Simulation summary

Within PBEsol, zinc-blende AlAs in F-43m (uniaxially strained by +1.5% along [110]) is found to have a Hill shear modulus of 39.45 GPa, a Hill-averaged Young's modulus of 99.65 GPa, a total energy per atom referenced to zero strain of 1.628 meV per atom, a uniaxial stress (+ tensile, − compressive) of 1.528 GPa and an isotropic Poisson ratio (VRH) of 0.263. Experimentally, unstrained AlAs (F-43m) has a shear modulus of 42.4 GPa and a Young's modulus of 116 GPa. Experimentally, unstrained AlAs (zincblende, F-43m) has a Poisson's ratio of 0.26.
ordered Mg0.5Cd0.5Te in Cm was studied in PET-OMAD-S (machine-learned potential), where its Hill shear modulus equals 11.90 GPa, its Hill-averaged Young's modulus equals 32.28 GPa, its frequency of the highest optical mode at Γ in the computed cell equals 258.0 cm⁻¹, its excess enthalpy over a mechanical mixture of P63mc CdTe and P63mc MgTe equals 4.005 meV per atom, its isotropic Poisson ratio (VRH) equals 0.356 and its polycrystalline longitudinal elastic wave velocity vl equals 3.326 km s⁻¹.
GaRh in P213 was studied in PET-OMAD-S (machine-learned potential), where its Hill shear modulus equals 55.84 GPa, its Hill-averaged Young's modulus equals 151.6 GPa, its elastic stiffness constant C11 equals 257.1 GPa, its elastic stiffness constant C12 equals 136.5 GPa, its elastic stiffness constant C44 equals 53.04 GPa and its isotropic Poisson ratio (VRH) equals 0.357.
PbCl2 in Fm-3m was studied in PBE, where its Hill shear modulus equals 11.14 GPa, its Hill-averaged Young's modulus equals 30.40 GPa, its elastic stiffness constant C11 equals 66.46 GPa, its elastic stiffness constant C12 equals 22.85 GPa and its elastic stiffness constant C44 equals 6.85 GPa. In the lab, PbCl2 (orthorhombic, Pnma) shows a shear modulus of 10.24 GPa (single crystal, 298 K, isotropic Hill average from single-crystal elastic constants, Brillouin scattering).
WZrN in P4/nmm was studied in PET-MAD-S 1.6 (machine-learned potential), where its Hill shear modulus equals 70.98 GPa, its Hill-averaged Young's modulus equals 187.9 GPa, its elastic stiffness constant C11 equals 293.3 GPa, its elastic stiffness constant C12 equals 195.6 GPa, its elastic stiffness constant C13 equals 109.2 GPa and its elastic stiffness constant C33 equals 229.7 GPa.
Within PET-OMAD-S (machine-learned potential), WTaC in P3m1 is found to have a Hill shear modulus of 121.6 GPa, a Hill-averaged Young's modulus of 318.1 GPa, an elastic stiffness constant C11 of 455.4 GPa, an elastic stiffness constant C12 of 157.6 GPa, an elastic stiffness constant C13 of 196.9 GPa and an elastic stiffness constant C33 of 474.3 GPa.
W7Ta in Im-3m was studied in MACE-MPA-0 (machine-learned potential), where its Hill shear modulus equals 143.1 GPa, its Hill-averaged Young's modulus equals 378.7 GPa, its elastic stiffness constant C11 equals 577.0 GPa, its elastic stiffness constant C12 equals 245.9 GPa, its elastic stiffness constant C44 equals 129.9 GPa and its isotropic Poisson ratio (VRH) equals 0.323.
Within PET-OMAD-S (machine-learned potential), NbC in P63/mmc is found to have a Hill shear modulus of 148.1 GPa, a Hill-averaged Young's modulus of 378.7 GPa, an elastic stiffness constant C11 of 508.8 GPa, an elastic stiffness constant C12 of 165.8 GPa, an elastic stiffness constant C13 of 162.3 GPa and an elastic stiffness constant C33 of 567.5 GPa. In experiments on NbC (B1, Fm-3m), the shear modulus is 188 GPa (300 K). In experiments on NbC (Fm-3m), the Young's modulus is 580 GPa.
Lu2VAsO8 in I-4m2 was studied in PET-OMAD-S (machine-learned potential), where its Hill shear modulus equals 53.13 GPa, its Hill-averaged Young's modulus equals 137.1 GPa, its frequency of the highest optical mode at Γ in the computed cell equals 848.8 cm⁻¹, its excess enthalpy over a mechanical mixture of I41/amd LuVO4 and I41/amd LuAsO4 equals -1.918 meV per atom, its isotropic Poisson ratio (VRH) equals 0.291 and its polycrystalline longitudinal elastic wave velocity vl equals 5.285 km s⁻¹.
BeTe in F-43m (-0.8% biaxial strain in the (001) plane) was studied in PBEsol, where its Hill shear modulus equals 41.81 GPa, its Hill-averaged Young's modulus equals 102.9 GPa, its total energy per atom referenced to zero strain equals 1.123 meV per atom, its average in-plane normal stress (+ tensile, − compressive) equals -0.897 GPa and its isotropic Poisson ratio (VRH) equals 0.230.
Within PET-OMAD-S (machine-learned potential), perovskite KMgF3 in Pm-3m is found to have a Hill shear modulus of 45.97 GPa, a Hill-averaged Young's modulus of 113.7 GPa, an elastic stiffness constant C11 of 137.5 GPa, an elastic stiffness constant C12 of 39.28 GPa, an elastic stiffness constant C44 of 44.00 GPa and an isotropic Poisson ratio (VRH) of 0.237. Experimentally, it has a shear modulus of 48.86 GPa (cubic perovskite, 298 K, Hill average of single-crystal elastic constants, ultrasonic pulse), a C11 of 138 GPa, a C12 of 43.6 GPa, a C44 of 49.83 GPa and a Poisson's ratio of 0.234 (perovskite, single crystal, 298 K, Hill average of single-crystal constants, ultrasonic pulse).
Within r²SCAN, zinc-blende CdS in F-43m is found to have a Hill shear modulus of 17.09 GPa, a Hill-averaged Young's modulus of 46.87 GPa, an elastic stiffness constant C11 of 72.91 GPa, an elastic stiffness constant C12 of 54.39 GPa and an elastic stiffness constant C44 of 25.75 GPa. Experiment gives CdS (P63mc) a Young's modulus of 42 GPa. Experiment gives CdS (hexagonal, P63mc) a shear modulus of 15 GPa (293 K, polycrystal average from single-crystal data).
Within PET-MAD-S 1.6 (machine-learned potential), CuPtIrRu in P3m1 is found to have a Hill shear modulus of 105.8 GPa, a Hill-averaged Young's modulus of 276.3 GPa, an elastic stiffness constant C11 of 451.6 GPa, an elastic stiffness constant C12 of 174.6 GPa, an elastic stiffness constant C13 of 129.9 GPa and an elastic stiffness constant C33 of 373.8 GPa.
Al2CGe in P63/mmc was studied in r²SCAN, where its Hill shear modulus equals 74.86 GPa, its Hill-averaged Young's modulus equals 188.4 GPa, its elastic stiffness constant C11 equals 292.6 GPa, its elastic stiffness constant C12 equals 95.54 GPa, its elastic stiffness constant C13 equals 15.79 GPa and its elastic stiffness constant C33 equals 331.7 GPa.
Ti2ZrB6 in R-3m was studied in PBEsol, where its Hill shear modulus equals 252.7 GPa, its Hill-averaged Young's modulus equals 570.7 GPa, its frequency of the highest optical mode at Γ in the computed cell equals 891.8 cm⁻¹, its excess enthalpy over a mechanical mixture of P6/mmm TiB2 and P6/mmm ZrB2 equals 43.38 meV per atom, its isotropic Poisson ratio (VRH) equals 0.129 and its polycrystalline longitudinal elastic wave velocity vl equals 10.73 km s⁻¹.
Within PET-OMAD-S (machine-learned potential), Pb3Ca in Pm-3m is found to have a Hill shear modulus of 15.19 GPa, a Hill-averaged Young's modulus of 40.52 GPa, an elastic stiffness constant C11 of 52.67 GPa, an elastic stiffness constant C12 of 34.61 GPa, an elastic stiffness constant C44 of 21.52 GPa and an isotropic Poisson ratio (VRH) of 0.334.
Ru2YSi2 in I4/mmm was studied in PET-OMAD-S (machine-learned potential), where its Hill shear modulus equals 72.28 GPa, its Hill-averaged Young's modulus equals 186.4 GPa, its elastic stiffness constant C11 equals 258.5 GPa, its elastic stiffness constant C12 equals 96.65 GPa, its elastic stiffness constant C13 equals 107.2 GPa and its elastic stiffness constant C33 equals 198.1 GPa.
Within PBEsol, Ga2PN in P-4m2 is found to have a Hill shear modulus of 66.55 GPa, a Hill-averaged Young's modulus of 168.1 GPa, a frequency of the highest optical mode at Γ in the computed cell of 491.3 cm⁻¹, an excess enthalpy over a mechanical mixture of F-43m GaP and F-43m GaN of 236.1 meV per atom, an isotropic Poisson ratio (VRH) of 0.263 and a polycrystalline longitudinal elastic wave velocity vl of 6.447 km s⁻¹.
2H-SnS2 in P-3m1 was studied in PBE+D3(BJ), where its Hill shear modulus equals 23.49 GPa, its Hill-averaged Young's modulus equals 58.03 GPa, its elastic stiffness constant C11 equals 127.0 GPa, its elastic stiffness constant C12 equals 33.17 GPa and its elastic stiffness constant C13 equals 14.35 GPa.
CuAl3 in Pm-3m was studied in PET-OMAD-S (machine-learned potential), where its Hill shear modulus equals 33.77 GPa, its Hill-averaged Young's modulus equals 89.42 GPa, its frequency of the highest optical mode at Γ in the computed cell equals 327.8 cm⁻¹, its mixing energy relative to Cu and Al in the Fm-3m structure equals -33.47 meV per atom, its isotropic Poisson ratio (VRH) equals 0.324 and its polycrystalline longitudinal elastic wave velocity vl equals 5.638 km s⁻¹.
CaCN2 in R-3m was studied in PET-OMAD-S (machine-learned potential), where its Hill shear modulus equals 15.54 GPa, its Hill-averaged Young's modulus equals 43.46 GPa, its elastic stiffness constant C11 equals 97.98 GPa, its elastic stiffness constant C12 equals 37.23 GPa, its elastic stiffness constant C13 equals 52.28 GPa and its elastic stiffness constant C33 equals 203.5 GPa.
Within PBEsol, Zn2STe in P3m1 (-2% biaxial strain in the (0001) plane) is found to have a Hill shear modulus of 27.22 GPa, a Hill-averaged Young's modulus of 72.09 GPa, an elastic stiffness constant C11 of 108.3 GPa, an elastic stiffness constant C12 of 51.37 GPa, an elastic stiffness constant C13 of 40.71 GPa and an elastic stiffness constant C33 of 132.7 GPa.
Within PBEsol, B1 CsBr is found to have a Hill shear modulus of 5.70 GPa, a Hill-averaged Young's modulus of 14.87 GPa, an elastic stiffness constant C11 of 30.10 GPa, an elastic stiffness constant C12 of 3.88 GPa and an elastic stiffness constant C44 of 3.01 GPa. In the lab, CsBr (Pm-3m) shows a Young's modulus of 22.4 GPa (polycrystal, 293 K, Hill average computed from single-crystal elastic constants). In the lab, CsBr (cubic, Pm-3m) shows a shear modulus of 8.8 GPa (polycrystal, 293 K).
Within PBE, KI in Fm-3m is found to have a Hill shear modulus of 5.80 GPa, a Hill-averaged Young's modulus of 14.81 GPa, an elastic stiffness constant C11 of 25.39 GPa, an elastic stiffness constant C12 of 3.85 GPa and an elastic stiffness constant C44 of 3.74 GPa. In experiments on it, the shear modulus is 6.21 GPa, the Young's modulus is 15.34 GPa (NaCl structure, polycrystal, 298 K, Voigt-Reuss-Hill average of single-crystal constants, from single-crystal elastic constants), the C11 is 26.7 GPa (adiabatic), the C12 is 4.3 GPa (adiabatic) and the C44 is 3.69 GPa (fcc, single crystal, 300 K, adiabatic, ultrasonic).
Within PBEsol, AlBPSb in P3m1 (uniaxially strained by +1.6% along [0001]) is found to have a Hill shear modulus of 58.55 GPa, a Hill-averaged Young's modulus of 143.0 GPa, an elastic stiffness constant C11 of 179.6 GPa, an elastic stiffness constant C12 of 46.66 GPa and an elastic stiffness constant C13 of 27.19 GPa.
Within PBE, 3C-SiC is found to have a Hill shear modulus of 187.0 GPa, a Hill-averaged Young's modulus of 433.7 GPa, an elastic stiffness constant C11 of 383.5 GPa, an elastic stiffness constant C12 of 126.9 GPa and an elastic stiffness constant C44 of 240.7 GPa. In the lab, it shows a shear modulus of 168.3 GPa (β, cubic), a Young's modulus of 430 GPa (β, cubic), a C11 of 395 GPa (3C, single crystal), a C12 of 142 GPa (β, single crystal, 298 K) and a C44 of 256 GPa (β, single crystal, 298 K).
chalcopyrite GaAgS2 was studied in PBEsol, where its Hill shear modulus equals 21.90 GPa, its Hill-averaged Young's modulus equals 59.69 GPa, its elastic stiffness constant C11 equals 94.11 GPa, its elastic stiffness constant C12 equals 65.05 GPa, its elastic stiffness constant C13 equals 62.61 GPa and its elastic stiffness constant C33 equals 85.49 GPa. In the lab, it shows a shear modulus of 19 GPa, a Young's modulus of 52 GPa, a C11 of 87.9 GPa (chalcopyrite, Brillouin scattering), a C12 of 56 GPa (average of published measurements), a C13 of 59.2 GPa (tetragonal, single crystal, 298 K) and a C33 of 75.1 GPa (chalcopyrite).
Within PBEsol, B1 RbF (P = 1 GPa) is found to have a Hill shear modulus of 15.27 GPa, a Hill-averaged Young's modulus of 39.89 GPa, an elastic stiffness constant C11 of 71.76 GPa, an elastic stiffness constant C12 of 15.48 GPa and an elastic stiffness constant C44 of 9.89 GPa. As measured, RbF (NaCl structure, Fm-3m) at ambient pressure has a Young's modulus of 33.35 GPa (polycrystal, 298 K, Voigt-Reuss-Hill average of single-crystal constants, from single-crystal elastic constants). As measured, RbF (NaCl type, Fm-3m) at ambient pressure has a C12 of 14 GPa (single crystal, 298 K). As measured, RbF (rock salt, Fm-3m) at ambient pressure has a C11 of 57 GPa (single crystal). As measured, RbF (rocksalt, Fm-3m) at ambient pressure has a shear modulus of 13 GPa and a C44 of 9.6 GPa (low-temperature limit).
Within PBE, Sr in Fm-3m is found to have a Hill shear modulus of 6.15 GPa, a Hill-averaged Young's modulus of 15.74 GPa, an elastic stiffness constant C11 of 15.26 GPa, an elastic stiffness constant C12 of 10.32 GPa, an elastic stiffness constant C44 of 11.11 GPa and an isotropic Poisson ratio (VRH) of 0.281. Measurements on it find a shear modulus of 6.03 GPa, a Young's modulus of 15.7 GPa (fcc, 300 K, annealed), a C11 of 14.7 GPa (single crystal, 298 K), a C12 of 9.9 GPa (single crystal, 298 K), a C44 of 9.9 GPa (from measured phonon spectra) and a Poisson's ratio of 0.284.
ordered Cd0.5Zn0.5Te in P3m1 was studied in PET-OMAD-S (machine-learned potential), where its Hill shear modulus equals 17.26 GPa, its Hill-averaged Young's modulus equals 45.66 GPa, its elastic stiffness constant C11 equals 64.52 GPa, its elastic stiffness constant C12 equals 33.59 GPa, its elastic stiffness constant C13 equals 26.45 GPa and its elastic stiffness constant C33 equals 85.59 GPa.
Within PET-OMAD-S (machine-learned potential), Ti2CN in P4/mmm is found to have a Hill shear modulus of 177.1 GPa, a Hill-averaged Young's modulus of 432.7 GPa, a frequency of the highest optical mode at Γ in the computed cell of 635.4 cm⁻¹, an excess enthalpy over a mechanical mixture of Fm-3m TiC and Fm-3m TiN of -48.22 meV per atom, an isotropic Poisson ratio (VRH) of 0.222 and a polycrystalline longitudinal elastic wave velocity vl of 9.673 km s⁻¹. In experiments on Ti2CN (alloy, Fm-3m), the Young's modulus is 430 GPa (sound velocity) and the Poisson's ratio is 0.17 (sound velocity).
rock-salt LaP in Fm-3m was studied in PBEsol, where its Hill shear modulus equals 46.55 GPa, its Hill-averaged Young's modulus equals 116.5 GPa, its elastic stiffness constant C11 equals 181.3 GPa, its elastic stiffness constant C12 equals 26.37 GPa, its elastic stiffness constant C44 equals 32.68 GPa and its isotropic Poisson ratio (VRH) equals 0.251.